Computed values

r²SCAN+U and HSE06 predicts that CuCr$_4$TiSe$_8$ in F$\bar{4}$3m, cubic has an ε$_∞$ of 11.7, an ionic contribution to the dielectric constant of 4.40, an optical index n of 3.42, a refractive index anisotropy (Δn) of 0.000, a reflectance R (hν < E$_g$) of 0.300 and an electronic polarizability of 55.5 Å³ per formula unit.
HSE predicts that Ca2SiS4 in Pnma has an ε$_∞$ of 3.95, an optical index n of 1.99, a refractive index anisotropy (Δn) of 0.067, a reflectance R (hν < E$_g$) of 0.109 and an electronic polarizability of 20.5 Å³ per formula unit.
r²SCAN gives Ca$_2$VO$_4$Cl in Pbcm, orthorhombic an ε$_∞$ of 3.34, an ionic contribution to the dielectric constant of 6.47, an optical index n of 1.83, a refractive index anisotropy (Δn) of 0.028, a reflectance R (hν < E$_g$) of 0.086 and an electronic polarizability of 12.9 Å³ per formula unit.
HSE gives Sc2O2S in P63/mmc an ε$_∞$ of 5.35, an optical index n of 2.31, a refractive index anisotropy (Δn) of 0.009, a reflectance R (hν < E$_g$) of 0.157 and an electronic polarizability of 9.56 Å³ per formula unit.
HSE gives AlCr5Se8 in F-43m an ε$_∞$ of 12.0, an optical index n of 3.47, a refractive index anisotropy (Δn) of 0.000, a reflectance R (hν < E$_g$) of 0.305 and an electronic polarizability of 55.9 Å³ per formula unit.
r²SCAN predicts that MgHgS$_2$ in Cm, monoclinic has an ε$_∞$ of 5.61, an ionic contribution to the dielectric constant of 6.22, an optical index n of 2.37, a refractive index anisotropy (Δn) of 0.074, a reflectance R (hν < E$_g$) of 0.165 and an electronic polarizability of 14.0 Å³ per formula unit.
r²SCAN predicts that KZn2(BO3)Cl2 in R32 has an ε$_∞$ of 2.40, an ionic contribution to the dielectric constant of 2.58, an optical index n of 1.55, a refractive index anisotropy (Δn) of 0.003, a reflectance R (hν < E$_g$) of 0.046 and an electronic polarizability of 14.1 Å³ per formula unit.
r²SCAN predicts that Zr2Ni2AlSb in I-42d has an ε$_∞$ of 20.2, an ionic contribution to the dielectric constant of 5.79, an optical index n of 4.49, a refractive index anisotropy (Δn) of 0.005, a reflectance R (hν < E$_g$) of 0.404 and an electronic polarizability of 22.6 Å³ per formula unit.
HSE predicts that LaB3O6 in P21/c has an ε$_∞$ of 3.37, an optical index n of 1.84, a refractive index anisotropy (Δn) of 0.039, a reflectance R (hν < E$_g$) of 0.087 and an electronic polarizability of 9.58 Å³ per formula unit. Measurements on LaB3O6 (phase not stated) find a refractive index of 1.791 (at 589 nm, greatest principal value).
r²SCAN predicts that Zn$_2$GeSe$_4$ in I$\bar{4}$2m, tetragonal has an ε$_∞$ of 6.70, an ionic contribution to the dielectric constant of 2.81, an optical index n of 2.59, a refractive index anisotropy (Δn) of 0.067, a reflectance R (hν < E$_g$) of 0.196 and an electronic polarizability of 26.8 Å³ per formula unit.
HSE predicts that SrWO$_4$ in Cmc2$_1$, orthorhombic has an ε$_∞$ of 4.27, an optical index n of 2.07, a refractive index anisotropy (Δn) of 0.147, a reflectance R (hν < E$_g$) of 0.121 and an electronic polarizability of 10.1 Å³ per formula unit. In experiments on SrWO4 (I41/a), the refractive index is 1.8719 (at 589 nm, along c).
HSE gives Ba$_2$CaWO$_6$ in I4/m, tetragonal an ε$_∞$ of 3.97, an optical index n of 1.99, a refractive index anisotropy (Δn) of 0.008, a reflectance R (hν < E$_g$) of 0.110 and an electronic polarizability of 17.6 Å³ per formula unit.
HSE predicts that Ba2ZnRhO6 in Fm-3m has an ε$_∞$ of 7.00, an optical index n of 2.65, a refractive index anisotropy (Δn) of 0.000, a reflectance R (hν < E$_g$) of 0.204 and an electronic polarizability of 20.9 Å³ per formula unit.
r²SCAN gives Tl$_2$WO$_4$ in P$\bar{3}$m1, trigonal (remark: has imaginary modes) an ε$_∞$ of 3.99, an optical index n of 2.00, a refractive index anisotropy (Δn) of 0.010, a reflectance R (hν < E$_g$) of 0.111, an electronic polarizability of 16.7 Å³ per formula unit and a maximum polar-mode LO frequency ω$_{LO}$ of 942 cm⁻¹. When Tl2WO4 (phase not stated) is measured, the refractive index is 2.08 (at 589 nm).
r²SCAN+U+rVV10 and HSE06 predicts that K3Mo2Br9 in P63/m has an ε$_∞$ of 3.37, an optical index n of 1.83, a refractive index anisotropy (Δn) of 0.088, a reflectance R (hν < E$_g$) of 0.087, an electronic polarizability of 46.1 Å³ per formula unit and a maximum polar-mode LO frequency ω$_{LO}$ of 259 cm⁻¹.
HSE predicts that NiGeTaO$_6$ in P4$_2$nm, tetragonal has an ε$_∞$ of 5.75, an optical index n of 2.40, a refractive index anisotropy (Δn) of 0.230, a reflectance R (hν < E$_g$) of 0.169 and an electronic polarizability of 13.5 Å³ per formula unit.
HSE predicts that Ba$_2$DyBiO$_6$ in Fm$\bar{3}$m, cubic has an ε$_∞$ of 4.12, an optical index n of 2.03, a refractive index anisotropy (Δn) of 0.000, a reflectance R (hν < E$_g$) of 0.116 and an electronic polarizability of 19.4 Å³ per formula unit.
r²SCAN and r²SCAN+rVV10 predicts that SrYAgSe$_3$ in Cmcm, orthorhombic has an ε$_∞$ of 6.63, an ionic contribution to the dielectric constant of 9.52, an optical index n of 2.57, a refractive index anisotropy (Δn) of 0.125, a reflectance R (hν < E$_g$) of 0.194 and an electronic polarizability of 23.6 Å³ per formula unit.
HSE predicts that Lu5Y3O12 in I212121 has an ε$_∞$ of 3.59, an optical index n of 1.90, a refractive index anisotropy (Δn) of 0.002, a reflectance R (hν < E$_g$) of 0.096 and an electronic polarizability of 31.6 Å³ per formula unit.
r²SCAN gives AlNbO4 in C2/m an ε$_∞$ of 3.94, an ionic contribution to the dielectric constant of 8.72, an optical index n of 1.98, a refractive index anisotropy (Δn) of 0.045, a reflectance R (hν < E$_g$) of 0.109 and an electronic polarizability of 8.35 Å³ per formula unit.
r²SCAN predicts that Sn$_3$GeO$_5$ in P2$_1$, monoclinic has an ε$_∞$ of 5.50, an ionic contribution to the dielectric constant of 20.9, an optical index n of 2.34, a refractive index anisotropy (Δn) of 0.076, a reflectance R (hν < E$_g$) of 0.162 and an electronic polarizability of 21.2 Å³ per formula unit.
r²SCAN+U and HSE06 predicts that CoIrF6 in R-3, No. 148 has an ε$_∞$ of 2.88, an ionic contribution to the dielectric constant of 2.08, an optical index n of 1.70, a refractive index anisotropy (Δn) of 0.030, a reflectance R (hν < E$_g$) of 0.067 and an electronic polarizability of 9.16 Å³ per formula unit.
HSE gives Cu$_2$Mg$_{11}$O$_{13}$ in C2/m, monoclinic an ε$_∞$ of 3.38, an optical index n of 1.84, a refractive index anisotropy (Δn) of 0.127, a reflectance R (hν < E$_g$) of 0.087 and an electronic polarizability of 25.7 Å³ per formula unit.
HSE gives double perovskite Pr$_2$CoTiO$_6$ an ε$_∞$ of 4.80, an optical index n of 2.19, a refractive index anisotropy (Δn) of 0.027, a reflectance R (hν < E$_g$) of 0.139 and an electronic polarizability of 16.3 Å³ per formula unit.
HSE gives PtN2S2 in C2/m an ε$_∞$ of 6.33, an optical index n of 2.52, a refractive index anisotropy (Δn) of 1.185, a reflectance R (hν < E$_g$) of 0.186 and an electronic polarizability of 15.2 Å³ per formula unit.
r²SCAN predicts that diamond cubic Si in Fd-3m has an ε$_∞$ of 11.7, an ionic contribution to the dielectric constant of 0.00, an optical index n of 3.42, a refractive index anisotropy (Δn) of 0.000, a reflectance R (hν < E$_g$) of 0.300 and an electronic polarizability of 3.76 Å³ per formula unit. As measured, it has an electronic permittivity of 12 (rounded value) and a refractive index of 3.42 (mid-infrared).
HSE gives DyBi$_2$O$_4$Br in P4/mmm, tetragonal an ε$_∞$ of 5.13, an optical index n of 2.27, a refractive index anisotropy (Δn) of 0.157, a reflectance R (hν < E$_g$) of 0.150 and an electronic polarizability of 19.2 Å³ per formula unit.
HSE predicts that LaTaO$_4$ in P2/c, monoclinic has an ε$_∞$ of 4.09, an optical index n of 2.02, a refractive index anisotropy (Δn) of 0.109, a reflectance R (hν < E$_g$) of 0.114 and an electronic polarizability of 10.0 Å³ per formula unit. As measured, LaTaO4 (monoclinic P21/c) has an electronic permittivity of 4.63 (ceramic, 300 K, infrared reflectivity fit).
r²SCAN gives K$_2$Be$_2$Si$_6$O$_{15}$ in Cmc2$_1$, orthorhombic an ε$_∞$ of 2.34, an ionic contribution to the dielectric constant of 2.89, an optical index n of 1.53, a refractive index anisotropy (Δn) of 0.005, a reflectance R (hν < E$_g$) of 0.044 and an electronic polarizability of 24.4 Å³ per formula unit.
r²SCAN gives K$_2$ScSi$_4$O$_{10}$F in I4/m, tetragonal an ε$_∞$ of 2.46, an ionic contribution to the dielectric constant of 3.78, an optical index n of 1.57, a refractive index anisotropy (Δn) of 0.028, a reflectance R (hν < E$_g$) of 0.049 and an electronic polarizability of 20.1 Å³ per formula unit.
r²SCAN predicts that Cu$_2$MgSiSe$_2$S$_2$ in C2, monoclinic has an ε$_∞$ of 6.59, an ionic contribution to the dielectric constant of 2.18, an optical index n of 2.57, a refractive index anisotropy (Δn) of 0.113, a reflectance R (hν < E$_g$) of 0.193 and an electronic polarizability of 25.1 Å³ per formula unit.
r²SCAN gives Sr$_4$Ti$_3$Nb$_2$O$_{15}$ in R$\bar{3}$m, rhombohedral (remark: has imaginary modes) an ε$_∞$ of 5.62, an optical index n of 2.37, a refractive index anisotropy (Δn) of 0.006, a reflectance R (hν < E$_g$) of 0.165, an electronic polarizability of 43.9 Å³ per formula unit and a maximum polar-mode LO frequency ω$_{LO}$ of 933 cm⁻¹.